Calculated properties

TiNbN2 in P4/mmm, No. 123, +0.8% biaxial strain in the (001) plane / LDA / theoretical band gap: 0.00 eV
IrRh6In in P4/mmm, No. 123 / HSE06 / volume: 14.2 Å³ per atom
TaO2 in I41/a, No. 88, +1.5% shear strain between [110] and [001] / r2SCAN / lowest optical phonon at the zone centre (negative if imaginary): 54.48 cm⁻¹
CuPS3 in P42/mnm, at 4 GPa / HSE06 / theoretical smallest direct gap: 2.412 eV / hole mass (harmonic mean over directions): 1.273 m_e; vs measured: CuPS3 (P42/mnm) at ambient pressure: band gap 2.2 eV (298 K, UV-vis diffuse reflectance)